Task: estimate the PET-OMat-S (machine-learned potential) result for ordered Hf1.5Zr1.5N2 (space group #8) (-1% [001] uniaxial strain).
Answer: V/N 14.2 A^3/atom

Task: estimate the PBE+D3(BJ) result for ZrSSe (space group #156).
Answer: V/N 23.1 A^3/atom

Experimentally, AlCl3 (C2/m) has a volume of 22.09 Å³/atom (diffraction).
Q: What does DFT (PBE) give for AlCl3 (aluminium chloride) (space group #63)?
A: The V/N is 24.5 A^3/atom.

Task: estimate the DFT (PBEsol) result for the Y-V-Co-Au compound YVCoAu (space group #38) (10 GPa).
Answer: V/N 16.7 A^3/atom

Q: What does SevenNet-0+D3(BJ) (machine-learned potential) give for Na3AlGeSe (space group Ima2)?
A: The V/N is 24.2 A^3/atom.

Q: What does DFT (PBEsol) give for SnSi2Ge3 (space group I-4m2) (+1.5% biaxial strain in the (001) plane)?
A: The V/N is 23.9 A^3/atom.

Q: What does DFT (PBEsol) give for the Ag-Cu-Al compound Ag4CuAl5 (space group #187)?
A: The V/N is 15.6 A^3/atom.

Task: estimate the DFT (r2SCAN) result for the Pd-Au-Hg compound Pd2AuHg (space group #225).
Answer: V/N 17.0 A^3/atom

In the lab, TiO2 (P42/mnm) shows a volume of 10.41 Å³/atom (diffraction).
Q: What does DFT (PBE) give for TiO2 (titania) (space group #154)?
A: The V/N is 20.2 A^3/atom.

Q: What does DFT (PBEsol) give for TaSbO5 (space group #107)?
A: The V/N is 18.4 A^3/atom.

In experiments on InNbO4 (P2/c) at ambient pressure, the volume is 11.96 Å³/atom (diffraction).
Task: estimate the PET-OMAD-S (machine-learned potential) result for InNbO4 (indium niobate) (space group #65) (15 GPa).
Answer: V/N 11.5 A^3/atom

Experimentally, MgRh2O4 (Fd-3m) has a volume of 11.08 Å³/atom (diffraction).
Q: What does PET-OMat-S (machine-learned potential) give for spinel MgRh2O4 (space group #227)?
A: The V/N is 11.5 A^3/atom.